Simulation summary

At the PBEsol+D3 level, monoclinic NO<sub>2</sub> (P2<sub>1</sub>/c, #14) (at 2 GPa) shows a mean atomic volume of 10.9 Å^3/atom. As measured, NO2 (P21/c) at ambient pressure has a volume of 13.54 Å³/atom (228 K, diffraction).
At the MS-B86bl level, CoB<sub>2</sub> (Pmmn, #59) shows a mean atomic volume of 7.7 Å^3/atom.
At the HISS level, Ni<sub>5</sub>Zr (Cmmm, #65) (-0.8% strain applied along the [010] axis) shows a mean atomic volume of 11.8 Å^3/atom.
According to PBEsol, RbCsS<sub>2</sub> (Imm2, #44) has a mean atomic volume of 38.6 Å^3/atom.